DFT results

CaCdOS in P63mc
functional: r2SCAN
volume: 19.7 Å³/atom

BaSrZrTaO6 in P42/mmc
functional: PBEsol
density of states within about 0.4 eV of the Fermi level: 0.188 states/eV per atom
highest zone-centre vibration of the computed cell: 793.5 cm⁻¹
energy relative to the F-43m order: -2.044 meV/atom

WNb in R-3m
functional: r2SCAN
density of states within about 0.2 eV of the Fermi level: 1.063 states/eV per atom
mean Fermi velocity: 5.128 10⁵ m/s
energy relative to the Cmme structure: 477.3 meV/atom

Co2NiSn in P4/mmm, on the lattice of Pd2NiSn
functional: GAM
remark: doubtful; without LO-TO splitting
highest zone-center phonon: 208 cm-1

VMn2GaO6 in R3
functional: CHGNet 0.3.0 (machine-learned potential)
elastic constant C11: 189.2 GPa
elastic constant C12: 135.2 GPa
elastic constant C13: 73.15 GPa
elastic constant C33: 140.0 GPa
elastic constant C44: 22.16 GPa

Zr4Ti4Ag3Hg in I4mm
functional: AM05
density of states within about 0.4 eV of the Fermi level: 0.922 states/eV per atom

Pd2Co13 in P-1
functional: PET-OMat-S (machine-learned potential)
formation energy: 0.04 eV/atom

Hf6Ga2Ge in P4/mmm
functional: PBEsol
formation energy: 0.10 eV/atom

CsKCa2Sb2 in P4mm, on the lattice of CsKCa2Bi2
functional: r2SCAN
median energy of the optical transitions: 3.686 eV

CaMgZn2Se4 in Imm2
functional: vdW-DF3-opt1
remark: doubtful: it includes the strain energy of another functional's geometry
energy relative to the Amm2 order: 3.687 meV/atom

AsSeBr in P3m1
functional: vdW-DF3-opt2
volume: 25.6 Å³/atom

H4MnAs3NS6 in R3, +2.25% biaxial strain in the (0001) plane
functional: r2SCAN0
largest spin moment on one atom: 4.616 μB

TiWO5 in Pmc21
functional: vdW-DF2
electron effective mass: 0.96 m_e

Cs2LiYI6 in Fm-3m
functional: PBEsol
remark: doubtful
hole mass (harmonic mean over directions): 0.830 m_e

Lu in P63/mmc
functional: LDA
volume: 26.0 Å³/atom
measured: volume = 29.69 Å³/atom (diffraction)

TiCo7 in P-6m2, +1.5% biaxial strain in the (0001) plane, other dimensions held
functional: r2SCAN
remark: doubtful
density of states within about 0.2 eV of the Fermi level: 0.927 states/eV per atom
spin polarisation near the Fermi level: -71.58 %
largest spin moment on one atom: 1.871 μB
energy relative to the unstrained cell: 6.869 meV/atom
mean in-plane stress, positive in tension: 6.785 GPa

CsB3S5 in P1, -1.5% uniaxial strain along [100]
functional: HSE06
longest distance from Cs to its first shell of neighbours: 4.502 Å
mean transverse strain: 0.433 %

SrCaTi4O10 in P1, -3% biaxial strain in the (100) plane
functional: PET-MAD-S 1.6 (machine-learned potential)
volume: 12.5 Å³/atom

Mn3Ir in P63/mmc
functional: SevenNet-0 (machine-learned potential)
volume: 11.8 Å³/atom

ZrNb2MoB4 in R-3m
functional: r2SCAN
density of states within about 0.2 eV of the Fermi level: 0.270 states/eV per atom

C6H4F4Br2P2 in P-1
functional: HSE06+D3
longest distance from C to its first shell of neighbours: 1.343 Å

M'-LuTaO4 in P2/c
functional: BEEF-vdW
hole mass (harmonic mean over directions): 2.054 m_e

In4Al2Sb3As3 in P-4m2
functional: PBEsol
formation energy: -0.14 eV/atom

CoPd in Pmma, at 20 GPa
functional: EAM (force field)
shear modulus (Hill average): 64.85 GPa
Young's modulus (Hill average): 180.6 GPa
Poisson's ratio (Hill average): 0.392
longitudinal speed of sound in a polycrystal: 5.657 km/s
transverse speed of sound in a polycrystal: 2.381 km/s
elastic Debye temperature: 350.1 K

LaZr2Ir2 in I4/mmm
functional: PET-OMat-S (machine-learned potential)
remark: without LO-TO splitting
highest zone-center phonon: 223 cm-1

NpSb (neptunium antimonide) in Fm-3m
functional: r2SCAN
formation energy: -0.82 eV/atom

HgZnO2 in R-3m, -2.4% biaxial strain in the (10-10) plane
functional: HSE06
remark: doubtful: a label or description may not fit the structure that was computed
electron effective mass: 0.40 m_e

MgB2GeO6 in R-3
functional: HSE06+BSE
binding energy of the lowest direct exciton: 0.875 eV
energy of the lowest bright exciton: 5.973 eV
onset of strong absorption (10 per μm): 5.840 eV
reflectance at 589 nm: 8.943 %
refractive index at 589 nm: 1.853

RhC6N6H3 in P-31m, +2.4% biaxial strain in the (0001) plane, other dimensions held
functional: HSE06
mean distance to the nearest neighbour: 1.232 Å
shortest distance from C to its first shell of neighbours: 1.152 Å
longest distance from C to its first shell of neighbours: 1.152 Å

Sr2SiTeSe3 in P21/m
functional: PBEsol
formation energy: -1.29 eV/atom

TiMoCo5Pt in Pmm2
functional: PET-OMat-S (machine-learned potential)
formation energy: -0.24 eV/atom

Zn2Pb3SnS6 in P3m1, on the lattice of Cd2Pb3SnS6
functional: HSE06
calculated band gap: 0.78 eV